Compound	Space group	System	Functional	Remark	Work function [eV]	experimental value
Be3N2	-	(10-10) surface slab, approximately 7 Å thick, with Mn on the outermost Be sites	GGA-PBEsol	-	3.88	-
Mg5La2Y	I4/mmm	(110) facet, slab thickness = 12.9 Å	MS-PBEl	-	3.18	-
SrZn2Al5	Immm	(010) surface, 18.3 Å film	MS-B86bl	-	3.92	-
Hf2PdSi2	C2/m	(100) facet, slab thickness = 17.9 Å	HISS	-	4.06	-
LaNi2BiAs	P4/nmm	(100) facet, slab thickness = 4.4 Å	r²SCAN	doubtful: the cells may differ in a second way, such as a distortion that only some of them made, so their differences needn't come from the stated change	4.05	-
Mn2PtPd	Pmmm	(110) facet, slab thickness = 8.9 Å	BLYP	not the ground state	4.27	-
Mg6Ir2Ag	P-3m1	(11-20) surface, 9.1 Å film	r2SCAN+SOC	-	3.97	-
Zr2TiZn3	P4/mmm	(101) facet, slab thickness = 12.2 Å	vdW-DF3-opt1	-	4.13	-
Pd2CuIn	P3m1	(11-20) facet, slab thickness = 8.7 Å	HSE	-	4.10	-
Ti2MoMn3	P4/mmm	(110) facet, slab thickness = 4.2 Å	GGA-PBEsol	-	4.44	-
Nb2WSi2	P4/mbm	(100) facet, slab thickness = 9.8 Å	rVV10	-	4.59	-
TaNiGa	P-6m2	(11-20) facet, slab thickness = 6.2 Å	GGA-PBEsol	-	4.82	-
ordered Ti2In0.5Ga0.5	C2/m	(110) facet, slab thickness = 11.4 Å	mTASK	-	2.51	-
MgScZr2	-	(110) surface slab, thickness ≈ 9 Å	GGA-PBEsol	-	3.63	-
hexagonal ScRuSi	-	(10-10) facet, slab thickness = 17.8 Å	r2SCAN+SOC	-	3.98	-
AuAgIn	P4/nmm	(001) surface, 8.7 Å film	GGA-PBEsol	-	4.62	-
HfFeGe	I4/mmm	(100) surface, 5.6 Å film	GGA-PBEsol	-	4.37	-
Mg2Ag2In	P4/mbm	(100) surface, 11.3 Å film	mBEEF	-	3.83	-
rock salt InSe	-	(001) facet, slab thickness = 14.5 Å	TASK	-	3.98	InSe (R3m): work function 4.5 eV ((001) face, XPS secondary-electron cutoff)
Sc4RhNi2	R-3m	(0001) facet, slab thickness = 7.2 Å	TASK	-	2.18	-
Mg6Pd2Cu	P-3m1	(11-20) facet, slab thickness = 4.6 Å	HSE12s	-	3.41	-
PdNi2Au3Sn6	P-3m1	(10-10) facet, slab thickness = 10.7 Å	GGA-PBEsol	-	4.39	-
HfV2Ga4	I4/mmm	(101) surface, 12.0 Å film	r²SCAN	-	4.68	-
VPdS2	P-6m2	(11-20) facet, slab thickness = 9.2 Å	r2SCAN+SOC	-	4.69	-